formula	symmetry	case	theory	remark	result	measured
BeZnO2	I-42d, tetragonal	Bi replacing Zn (BiZn), 1 out of 8	RPBE	-	calculated largest energy gap near the Fermi level 1.856 eV; calculated occupied-unoccupied gap 0.000 eV	-
Si2CO6	C2, monoclinic	B replacing C (BC), B doping level: 25%	DFT (PBEsol)	-	calculated largest energy gap near the Fermi level 6.031 eV; calculated occupied-unoccupied gap 0.000 eV	-
SnSi5C6	Cm	-	PBE+D3(BJ)	-	calculated largest energy gap near the Fermi level 2.032 eV; calculated occupied-unoccupied gap 2.032 eV	-
HfTi3O8	Immm, orthorhombic	-	hybrid DFT (HSE06)	-	calculated largest energy gap near the Fermi level 3.486 eV; calculated occupied-unoccupied gap 3.486 eV	-
SbInSeTe2	-	2D form	hybrid DFT (HSE06)	-	calculated largest energy gap near the Fermi level 1.092 eV; calculated occupied-unoccupied gap 1.092 eV	-
WMoSe2Te2	P3m1	neutral Se vacancy (next to 3 W), 24-atom cell	r²SCAN+rVV10	-	calculated largest energy gap near the Fermi level 0.434 eV; calculated occupied-unoccupied gap 0.434 eV	-
Cd4Se3Te	Pmm2	-	DFT (PBEsol)	-	calculated largest energy gap near the Fermi level 0.322 eV; calculated occupied-unoccupied gap 0.322 eV	-
Li2O	Fm-3m, cubic	-	DFT (PBEsol)	-	calculated largest energy gap near the Fermi level 4.857 eV; calculated occupied-unoccupied gap 4.857 eV	band gap = 8.0 eV (single crystal)
rock-salt AlN	-	S replacing N (SN), 1 out of 27	AM05	-	calculated largest energy gap near the Fermi level 3.510 eV; calculated occupied-unoccupied gap 0.000 eV	undoped AlN (hexagonal): band gap = 6.2 eV (300 K, direct)
Ge3Si3N8	R3, rhombohedral	-	PBE+D3	-	calculated largest energy gap near the Fermi level 3.148 eV; calculated occupied-unoccupied gap 3.148 eV	-
rutile-type SiO2	-	-	DFT (r2SCAN)	-	calculated largest energy gap near the Fermi level 6.512 eV; calculated occupied-unoccupied gap 6.512 eV	optical gap = 8.75 eV (single crystal, 290 K, optical absorption threshold)
α-CaF2	-	neutral F monovacancy (VF), supercell of 24 atoms	HSE06@PBE	-	calculated largest energy gap near the Fermi level 6.888 eV; calculated occupied-unoccupied gap 1.413 eV; total spin magnetic moment of the cell 1 Bohr magnetons; max. atomic spin moment m_s 0.029 Bohr magnetons	undoped CaF2 (fluorite, Fm-3m): band gap = 12.2 eV (low temperature)
4H-ZnS	P63mc	under +0.5% of biaxial strain in the (0001) plane	PW91	-	calculated largest energy gap near the Fermi level 2.351 eV; calculated occupied-unoccupied gap 2.351 eV	unstrained ZnS (4H, P63mc): band gap = 3.85 eV
rhombohedral Sb2Se3	-	-	PBE+D3	doubtful: the k-points may have missed a band edge, or a crossing of bands	calculated largest energy gap near the Fermi level 0.264 eV; calculated occupied-unoccupied gap 0.264 eV	Sb2Se3 (orthorhombic, Pnma): band gap = 1.2 eV (0 K, approximate)
Cs2PtF6	Fm-3m, cubic	-	WC	-	calculated largest energy gap near the Fermi level 2.756 eV; calculated occupied-unoccupied gap 2.756 eV	-
ScIn2Al3N6	P3m1, trigonal	Zn replacing In (ZnIn) (site 1 of 2), 1 out of 6	hybrid DFT (HSE06)	doubtful: the moment doesn't fit the electron count, so bands are partly filled on this k-mesh	calculated largest energy gap near the Fermi level 1.212 eV; calculated occupied-unoccupied gap 0.000 eV; total spin magnetic moment of the cell 0.775 Bohr magnetons; max. atomic spin moment m_s 0.195 Bohr magnetons	-
ZnTe	P6_222, hexagonal	-	PBE+D3	-	calculated largest energy gap near the Fermi level 0.481 eV; calculated occupied-unoccupied gap 0.481 eV	ZnTe (F-43m): band gap = 2.39 eV (2 K)
Ga2AlN3	P6_3mc, hexagonal	neutral H in an interstitial position (H_i), supercell of 48 atoms	DFT (r2SCAN)	-	calculated largest energy gap near the Fermi level 2.745 eV; calculated occupied-unoccupied gap 0.000 eV	Ga2AlN3 (alloy, P63mc): band gap = 4.09 eV (film, photoluminescence peak)
BiSbTe3	-	2D form	HSEsol	-	calculated largest energy gap near the Fermi level 1.179 eV; calculated occupied-unoccupied gap 1.179 eV	-
YIn2GaN4	Cm	-	HSE06@PBE	-	calculated largest energy gap near the Fermi level 1.406 eV; calculated occupied-unoccupied gap 1.406 eV	-
InGaO3	R3c, rhombohedral	neutral O self-interstitial (O_i), supercell of 40 atoms	PBE0@PBE	-	calculated largest energy gap near the Fermi level 3.939 eV; calculated occupied-unoccupied gap 3.939 eV	undoped InGaO3 (β-Ga2O3 type, C2/m): band gap = 3.3 eV (approximate)
HfSnSi2O8	I-4m2	B substituting for Si (site 1 of 2), 12.5% B	WC	-	calculated largest energy gap near the Fermi level 2.068 eV; calculated occupied-unoccupied gap 0.266 eV	-
Na6Sn2S7	C2/c, monoclinic	Al replacing Sn (AlSn), 1 out of 4	WC	-	calculated largest energy gap near the Fermi level 1.831 eV; calculated occupied-unoccupied gap 0.195 eV	-
In2GeSiO7	Cm, monoclinic	-	rSCAN	-	calculated largest energy gap near the Fermi level 2.830 eV; calculated occupied-unoccupied gap 2.830 eV	-